orthorhombic Cs2HgSn3S8 in P212121, no. 19 | r2SCAN+rVV10 | cell length a 7.676 angstrom | unit-cell edge length b 12.216 angstrom | c-axis lattice parameter 17.966 angstrom; vs experiment: a = 7.667, b = 12.341, c = 17.901 Å (293 K, diffraction, on the paper's own axes)
orthorhombic KNb3O8 in Cmcm, no. 63 | DFT (LDA) | formation energy per atom -2.91 eV atom⁻¹
sigma-phase Ta2Al | rev-vdW-DF2 | volume 16.9 Å³/atom
BaSm2CuO5 in Pnma | DFT (LDA) | static dielectric constant κ 23.2; vs experiment: static permittivity = 19.6 (ceramic, at 11.36 GHz)
tetragonal GdAg2 in I4/mmm, no. 139 | DFT-r2SCAN | cell length a 3.744 angstrom | c-axis lattice parameter 9.342 angstrom; vs experiment: a = 3.743, c = 9.352 Å (diffraction)
InP | DFT-PBEsol | longitudinal sound speed c_l 4.80 km s⁻¹ | shear sound velocity 2.60 km s⁻¹ | Debye temperature 291 K; vs experiment: longitudinal speed of sound = 5.13 km/s (zincblende, 300 K), transverse speed of sound = 3.103 km/s (zincblende, 300 K, one of two shear modes), Debye temperature = 321 K (zincblende, 0 K)
1T-PtS2, cell and ions relaxed in r2SCAN+rVV10 | CAM-B3LYP | calculated bandgap 3.68 eV; vs experiment: band gap = 0.95 eV (layer-type structure)
trigonal SbI3 | vdW-DF2 | cell length a 7.788 angstrom | c-axis lattice parameter 21.465 angstrom; vs experiment: a = 7.485, c = 20.93 Å (trigonal (red), AsI3 type, 298 K, X-ray powder diffraction)
huntite-type GdFe3(BO3)4 | AM05 (remark: in its own antiferromagnetic order) | net spin moment 0.00 μB/atom
hexagonal Ni2Mo3O8 in P63mc, no. 186 | BEEF-vdW (remark: in its own antiferromagnetic order) | net spin moment 0.00 μB/atom
cubic Ru2MnGe in Fm-3m, no. 225 | r2SCAN+D4 | formation energy per atom -0.37 eV atom⁻¹
YbP in Fm-3m | DFT-PBEsol | second-order elastic constant C33 191 GPa | second-order elastic constant C44 26.2 GPa | second-order elastic constant C66 26.2 GPa; vs experiment: C44 = 62 GPa (NaCl structure, single crystal, Brillouin scattering)